Computed values

| Crystal | Space group | Case | Method | Result | experimental value |
|---|---|---|---|---|---|
| PbGaIn₂Sr₂ | P3m1 | Al_Ga defect, 1 in every 4 substituted | GGA-PBE | a 5.006 Å; length of lattice vector c 8.535 Å; average bond length at the dopant site (3 nearest neighbors) 2.916 Å; volumetric strain based on volume per atom -2.307 % | - |
| wurtzite MgTe | P6₃mc | - | r²SCAN | a 4.573 Å; length of lattice vector c 7.451 Å | a = 4.529 Å (wurtzite) |
| AlInBAs₃ | P3m1 | - | GGA-PBE | a 3.938 Å; length of lattice vector c 9.900 Å | - |
| Re₂N | P6₃/mmc | - | GGA-PBE | a 2.859 Å; length of lattice vector c 9.861 Å; density 18.39 g cm⁻³; mean nearest-neighbour (NN) spacing 2.181 Å; shortest interatomic distance 2.181 Å | a = 2.844, c = 9.796 Å |
| trigonal GeSb₄Te₇ | - | Ti_Sb defect (site 2 of 2), 1 in every 12 substituted | rev-vdW-DF2 | a 4.288 Å; length of lattice vector c 23.61 Å; average bond length at the dopant site (6 nearest neighbors) 2.860 Å; volumetric strain based on volume per atom -0.972 % | - |
| CdMg₄O₅ | Immm | - | GGA-PBEsol | a 3.040 Å; cell length b 4.359 Å; length of lattice vector c 15.39 Å; density 4.717 g cm⁻³; mean nearest-neighbour (NN) spacing 2.102 Å; mean interatomic distance between magnesium and its 6 nearest neighbouring atoms 2.145 Å | - |
| 2H-WSe₂ | - | vanadium dopant on a W site, -0.5% equibiaxial strain parallel to (0001), V doping level 12.5% | PBE+D3(BJ) | a 3.264 Å; length of lattice vector c 12.69 Å; average bond length at the dopant site (6 nearest neighbors) 2.479 Å; volumetric strain based on volume per atom -0.915 % | - |
| TiHfSe₂Te₂ | P2/m | I_Se defect, 1 in every 8 substituted | PBE+D3(BJ) | a 6.409 Å; cell length b 3.695 Å; length of lattice vector c 6.457 Å; average bond length at the dopant site (3 nearest neighbors) 2.914 Å; volumetric strain based on volume per atom 2.758 % | - |